compound  space group  system  expt.  theory  result
CeAl2  Fd-3m  Ga substituting for Al, 1 in 16  -  PBEsol  cell parameter a 7.855 Å; average of the 6 shortest interatomic distances from the doping site 2.784 Å; relative change in volume per atom -0.313 %
Zn2MgO3  No. 44  (010) facet, thickness t = 19.6 Å  -  PBE  average nearest-neighbor distance ⟨dNN⟩ 1.968 Å; film thickness t from the outermost nuclear positions 17.88 Å; minimum interatomic distance 1.872 Å
NbMo  Cmmm  -  -  PET-MAD-S 1.6 (machine-learned potential)  mean atomic volume 17 Å^3/atom
NiRhAs  No. 129  (100) facet, thickness t = 7.1 Å  -  r2SCAN  E_vac − EF 4.8 eV
In4Au  No. 68  (110) facet, thickness t = 5.7 Å  -  PBE  mean density of states in a window of roughly ±0.2 eV centred on EF 0.574 states/eV per atom
NiMg  Pm-3m  (110) surface, 8.5 Å film  -  r2SCAN+rVV10  theoretical electronic band gap 0.0 eV
Li3Bi  Immm  -  -  r2SCAN+SOC  mean atomic volume 19 Å^3/atom
GeSiO4  Pmmm  -  -  MACE-MPA-0 (machine-learned potential)  ΔEf -2.2 eV atom⁻¹
rock-salt GaN  -  -  GaN (P63mc): formation enthalpy = -100 kJ/mol  SevenNet-0 (machine-learned potential)  ΔEf -0.1 eV atom⁻¹
MoWGeSi3  No. 99  niobium-for-molybdenum substitution (Nb(Mo)), 1 out of 4  -  r2SCAN  substitutional energy 0.0 eV
TiNiGe2  Pmn21  -  -  PBE  ΔEf -0.3 eV atom⁻¹
TaB  No. 225  -  -  PBE  mean density of states in a window of roughly ±0.2 eV centred on EF 0.186 states/eV per atom; ⟨vF⟩ 6.136 10⁵ m/s